First-principles data

We ran HSE06 on Pd3O4 (Cmmm) and found that its near-Fermi-level density of states (DOS, window half-width ≈ 0.4 eV) is 0.307 states/eV per atom and its highest Γ-point phonon frequency of the simulation cell is 579.3 1/cm.
We ran MS1 on Mg2HfZn3 (P4/mmm) and found that its near-Fermi-level density of states (DOS, window half-width ≈ 0.2 eV) is 0.360 states/eV per atom.
When AuRhO2 (P6_3/mmc) is calculated with PBEsol, the C13 is 165.7 GPa, the C33 is 380.4 GPa, the C44 is 31.93 GPa, the VRH Poisson's ratio is 0.382, the polycrystalline longitudinal sound velocity is 4.845 km/s and the transverse wave speed cT in a polycrystalline solid is 2.118 km/s.
Experiment gives TiCo2 (Fd-3m) a volume of 12.55 Å³/atom (diffraction). When C15 TiCo2 (Fd-3m) is calculated with MEAM (force field), the cell volume per atom is 12.2 Å³/atom.
We ran evGW@r2SCAN on Zn3CdO2S2 (C2) (+3% biaxial strain in the (001) plane) and found that its computed minimum vertical band gap is 2.428 eV.
When Sr4AsBiO (I4mm) is calculated with r²SCAN, the cell volume per atom is 29.9 Å³/atom.
We ran PBEsol on InAlN2 (R3m) and found that its lowest optical-branch frequency at the BZ center (negative for an imaginary mode) is 62.96 1/cm.
We ran HSE06 on ZrRh2Ga (Immm) and found that its cell volume per atom is 15.4 Å³/atom.